First-principles data

PET-MAD-S 1.6 (machine-learned potential) gives MgPb₂S₂Se (Immm) an average volume per atom of 24.6 A^3/atom.
PBEsol gives ordered Sn₀.₅Si₁.₅GeC (Pm) (sheared by +3.6% between the [001] and [010] axes) (remark: doubtful: the k-mesh, or the interpolation on it, may be too coarse) an electronic density of states near the Fermi level (within about 0.2 eV) of 0.246 states/eV per atom.
PET-OMat-S (machine-learned potential) gives Sr₂MnVO₆ (P4/mmm) an arithmetic mean of the Voigt and Reuss shear moduli of 61.71 GPa and a Hill Young's modulus E_H of 155.7 GPa.
PBE gives B2 TiRu (Pm3̄m) an electronic density of states near the Fermi level (within about 0.2 eV) of 0.267 states/eV per atom and a ⟨v_F⟩ of 6.603 10⁵ m/s.
r2SCAN predicts that RuCoNi₂Al₅ (Pmm2) (P = 16 GPa) has an electronic density of states near the Fermi level (within about 0.2 eV) of 0.457 states/eV per atom and an electron spin polarization in an energy window around E_F of -19.32 %.
r2SCAN predicts that anatase iridium oxide has a transverse acoustic velocity v_T in polycrystalline form of 2.817 km s⁻¹ and a θ_D^el of 410.3 K.
PBE gives PbCaTiSnO₆ (I4̄) a m_e* of 0.60 m₀.
LDA gives a two-dimensional structure of molybdenum disulfide an E_vac − E_CBM of 4.58 eV.
MACE-MPA-0 (machine-learned potential) predicts that Nb₃Co₃Ge₂Si (P6̄) has an average volume per atom of 14.0 A^3/atom.
PET-MAD-S 1.6+D3(BJ) (machine-learned potential) gives In₆SbAs₅ (P3m1) a ΔE_f of -0.33 eV per atom.
SevenNet-0 (machine-learned potential) predicts that Ba₂CuSe₃ (P6̄) (remark: without LO-TO splitting) has a highest-frequency Γ mode without LO–TO splitting of 247 cm⁻¹.
r2SCAN predicts that InGaS₃ (R3c) has a lowest zone-center optical phonon frequency (negative if imaginary) of 62.73 cm⁻¹.
PBE predicts that HScO₂ (Pa3̄) has a calculated E_g of 4.10 eV.
HSE06 predicts that PbZrN₂ (P3m1) has a calculated lowest direct bandgap of 1.704 eV.
PBE predicts that LiMn₂S₄ (Fd3̄m) (ε = -2.25% along [110], all other strain components zero) has an average nearest-neighbor distance ⟨d_NN⟩ of 2.320 Å, a shortest bond length from S to its first coordination sphere of 2.314 Å and a maximum distance from S to its first-shell neighbors of 2.341 Å.
PBE predicts that a two-dimensional structure of Ge₂PtS₃Se₃ has an average nearest-neighbor distance ⟨d_NN⟩ of 2.446 Å, a distance between the outermost atomic planes of 3.079 Å, a cell length a of 3.591 Å, a unit-cell edge length b of 18.38 Å and a mean bond length between the Ge site and its 6 nearest neighbours of 2.515 Å.
PBEsol gives ordered Mg₀.₅Zn₀.₅O (R3̄m) (-4.5% biaxial strain parallel to (0001), zero out-of-plane strain) an elastic strain energy of 57.76 meV per atom and a direction-averaged in-plane stress σ_ip (positive for tension) of -23.41 GPa.
PBE gives ordered MoGe₀.₅Si₁.₅ (Amm2) (uniaxial [100] strain of +1.6%) an electronic density of states near the Fermi level (within about 0.2 eV) of 0.089 states/eV per atom.
PBEsol0 predicts that Na2Pd3Se4 (Fddd) has a calculated E_g of 1.75 eV.
PBE+D3(BJ) gives calcium stannate (R3̄) (remark: doubtful) a hole effective mass (harmonic mean over directions) of 2.371 m₀.
LAK gives TaP₄ (P4/mmm) an electronic density of states near the Fermi level (within about 0.4 eV) of 0.351 states/eV per atom.
r2SCAN gives Ba₂TiPbO₆ (Amm2) a maximum distance from Ti to its first-shell neighbors of 1.931 Å.
PW91 gives ordered Ga₀.₂₅Al₀.₇₅N (Pm) ((001)-plane biaxial strain: +0.75%) a calculated E_g of 3.61 eV. When Ga0.25Al0.75N (alloy, wurtzite, P63mc) is measured, the band gap is 5.25 eV (film, 300 K, deep-UV photoluminescence).
PET-OMat-S+D3(BJ) (machine-learned potential) gives Bi₂Al₄O₉ (Pbam) (-2.25% biaxial strain parallel to (001), zero out-of-plane strain) an elastic strain energy of 11.76 meV per atom and a direction-averaged in-plane stress σ_ip (positive for tension) of -7.356 GPa.
PBEsol gives SrZnOsO₄ (I4mm) (P = 1.5 GPa) a relative volume change of -0.988 %.
optB88-vdW predicts that Y2GeSnO7 (Cm) (-0.75% biaxial strain in the (010) plane) (remark: doubtful) has a hole effective mass (harmonic mean over directions) of 2.362 m₀.
PBE gives AuGaAsCl (I2₁2₁2₁) (remark: doubtful: the gap is so narrow that the bands may be inverted) a hole effective mass (harmonic mean over directions) of 0.335 m₀.
r2SCANh gives In₃PAs₂ (P3m1) a calculated lowest direct bandgap of 0.837 eV. In experiments on In3PAs2 (alloy, F-43m), the band gap is 0.7 eV (0 K, transmission edge and photoluminescence).
PET-OMAD-S (machine-learned potential) predicts that ZnPbSe₂ (R3̄m) has an average volume per atom of 22.9 A^3/atom.
SevenNet-l3i5 (machine-learned potential) gives Ag₆SnSb (Pmm2) (+3% biaxial strain parallel to (001), zero out-of-plane strain) an elastic strain energy of 15.92 meV per atom and a direction-averaged in-plane stress σ_ip (positive for tension) of 3.904 GPa.
MEAM (force field) predicts that Al3Fe (Pm-3m) (-1.2% biaxial strain in the (110) plane) has an average volume per atom of 14.4 A^3/atom.
PBE+D3(BJ) gives ReSTe (P6̄m2) a cell length a of 3.308 Å, a cell length c of 12.75 Å, a density of 9.509 g/cc and an average nearest-neighbor distance ⟨d_NN⟩ of 2.556 Å.